Calculated properties

crystal & space group & case & method & remark & result & experimental value \\
\hline
MgZrIrNi & F$\bar{4}$3m & - & HSE & - & cell volume per atom 15.7 Å³/atom & - \\
LaAuO$_3$ & Ama2 & - & GGA-PBEsol & - & reciprocal of the direction-averaged inverse hole effective mass 1.649 m_e; isotropic shear modulus μ (Hill approximation) 50.01 GPa; VRH Young's modulus 130.8 GPa; isotropic Poisson ratio (VRH) 0.308; longitudinal wave velocity of the polycrystalline aggregate 4.577 km s⁻¹ & - \\
NbPtSi$_2$ & P4/nmm & in the NbNiSi$_2$ lattice & optB86b-vdW & - & density of electronic states g(E) within roughly 0.2 eV on either side of the Fermi level 0.451 states/eV per atom & - \\
AlTaO$_4$ & C2/c & - & HSE03 & doubtful & cell volume per atom 9.5 Å³/atom & AlTaO4 (C2/m): volume = 11.73 Å³/atom (diffraction) \\